DFT results

formula  symmetry  theory  volume [Å³ per atom]  lab value
cubic Ag2S (disilver sulfide)  No. 224  PBEsol  25.3  Ag2S (P21/c): volume 18.93 Å³/atom (diffraction)